Sb2Ni4O9 (P2_1) by PBE+U → maximum local spin moment 1.990 μ_B
ordered Si0.625Ge0.375 (P-43m), -1.5% [110] uniaxial strain by DFT-PBEsol (remark: without LO-TO splitting) → highest phonon wavenumber at q = 0 (without LO–TO splitting) 473 cm⁻¹
RuCaO3 (Pm-3m), constrained to the CaSnO3 lattice by DFT (LDA) → net magnetization 0.33 μB per atom
fluorite-type CoSi2 (Fm-3m), +0.75% (001) biaxial strain by DFT-PBE → computed energy band gap 0.00 eV
In2CdSe2Te2 (C2) by PBEsol+D3(BJ) → average volume per atom 30.1 Å^3/atom
Hg3S2Se (C2), -1% (001) biaxial strain by PET-OMAD-S+D3(BJ) (machine-learned potential) → average volume per atom 22.0 Å^3/atom
Ni2PtFe (P2/m) by DFT-PBEsol → mass per unit volume 12.74 g cm⁻³, mean nearest-neighbour (NN) spacing 2.553 Å, lattice constant a 4.393 Å, unit-cell parameter b 2.612 Å, c-axis lattice parameter 4.436 Å, angle β between the conventional lattice vectors a and c 109.3 degrees
CsTlCl2 (P-3m1) by PET-MAD-S 1.6 (machine-learned potential) → formation energy -1.70 eV/atom
OsNbLi2N6 (R-3) by WC → density of states within about 0.2 eV of the Fermi energy 0.581 states/eV per atom
Mo2W3TaN6 (P3m1), +1.6% (0001) biaxial strain by DFT-PBEsol → average volume per atom 10.4 Å^3/atom
Ag2LiGe (Fm-3m) by PET-MAD-S 1.6 (machine-learned potential) → formation energy -0.12 eV/atom
Ge2SnTiO6 (P4/mmm) by PBEsol0 → computed smallest direct gap 3.796 eV
AlCl3 (C2/m) by PBE+D3(BJ) → lowest ω_opt(Γ) (< 0 if imaginary) 113.4 cm⁻¹, mean clamped-ion dielectric constant 3.095, orientationally averaged refractive index in the long-wavelength limit 1.759; vs lab value: refractive index = 1.56 (at 589 nm)
TbAs (Fm-3m) by MACE-MPA-0 (machine-learned potential) → average volume per atom 25.1 Å^3/atom; vs lab value: volume = 24.73 Å³/atom (diffraction)
Cu2Br3 (R-3c) by DFT-PBEsol → mass per unit volume 5.862 g cm⁻³, mean nearest-neighbour (NN) spacing 2.558 Å, lattice constant a 6.409 Å, c-axis lattice parameter 17.52 Å, average distance from the Cu site to its 6 nearest neighbors 2.576 Å
Mg2AsI (P3m1), -1.5% (10-10) biaxial strain by DFT-PBEsol → strain energy 3.786 meV atom⁻¹, mean in-plane stress (negative in compression) -1.475 GPa
Al2PAs (P3m1) by DFT-r2SCAN → ε(0) 9.9
CoPtFeMn (P4mm) by DFT-PBE → net magnetization 2.16 μB per atom
MoSnSe4 (P-3m1), under 3 GPa by PBE+D3(BJ) → average volume per atom 20.9 Å^3/atom
Ce2YScO6 (P3m1), at 6 GPa by DFT-PBE → net magnetization 0.20 μB per atom
PtSeTe (P3m1), at 3 GPa by PBE+D3(BJ) → average volume per atom 20.9 Å^3/atom
Ga3AlO6 (R3) by DFT (LDA) → electron band mass 0.28 mₑ
HgIn (R-3m), +2.4% biaxial strain in the (0001) plane, other dimensions held by DFT-PBEsol → lowest ω_opt(Γ) (< 0 if imaginary) 60.17 cm⁻¹
MnPSe3 (R-3), under +3% shear between [11-20] and [1-100] by DFT (LDA) → maximum local spin moment 4.505 μ_B; vs lab value: unstrained MnPSe3 (R-3): ordered moment = 4.74 μB (for Mn, 4.2 K, neutron powder diffraction)